DFT results

In experiments on GeSb2Te4 (R-3m), a = 4.252, c = 41.13 Å (21-layer polytype, powder, X-ray diffraction). Calculations on rhombohedral GST124 (GeSb₂Te₄) in R3̄m, No. 166 with r2SCAN yield a lattice constant a of 4.303 Å and a lattice constant c of 39.12 Å. Calculations on a (001)-oriented film of SrLaI₄ (about 9 Å thick, with S for the outermost I) with PBE yield a work function of 3.33 eV. With r2SCAN, we obtain for a neutral tellurium vacancy defect (next to 2 Cd and 2 Hg) in tetragonal Cd₂HgTe₃ in I4̄m2, No. 119 (30-atom cell) a computed widest gap near the Fermi level of 1.030 eV and a computed gap between filled and empty levels of 1.030 eV. When SiC (3C, F-43m) is measured, the smallest direct gap is 6.0 eV (298 K). Calculations on 2H-silicon carbide with PBE0@PBE yield a computed smallest direct gap of 5.701 eV. With MACE-MPA-0 (machine-learned potential), we obtain for tetragonal Al₄PSbAs₂ in I4̄, No. 82 a longitudinal speed of sound in a polycrystal of 5.903 km/s, a transverse speed of sound in a polycrystal of 3.147 km/s and an elastic Debye temperature of 363.1 K. With PBEsol, we obtain for a (111) film of Pd (about 13 Å thick) a computed band gap of 0.00 eV. With PBE, we obtain for the (112̄0) surface of trigonal ScInAlN₃ in P3m1, No. 156 (9.4 Å film) (remark: doubtful: it includes the strain energy of another functional's geometry) a surface energy of 2.00 J/m2. With LDA, we obtain for trigonal InGaAs₂ in P3m1, No. 156 a volume of 24.8 Å³/atom. Calculations on a (100)-oriented film of iron carbide (Fe₃C) (about 8 Å thick, with Co for the outermost Fe) with r2SCAN yield a density of states within about 0.2 eV of the Fermi level of 0.586 states/eV per atom, a spin polarisation near the Fermi level of -53.32 % and a largest spin moment on one atom of 2.952 μB. Calculations on the (100) surface of ε-Cu3Sn in Pmmn (6.4 Å film) with PBE (remark: doubtful) yield a density of states within about 0.2 eV of the Fermi level of 0.360 states/eV per atom. With LDA, we obtain for the (112̄0) surface of trigonal FeCoNi in P3m1, No. 156 (3.7 Å film) a net magnetic moment of 1.74 μB/atom. As measured, GaN (P63mc) has an electron affinity of 4.1 eV (n-type). Calculations on the (110) surface of zinc-blende gallium nitride (9.5 Å film) with WC+SOC yield an electron affinity of 4.18 eV.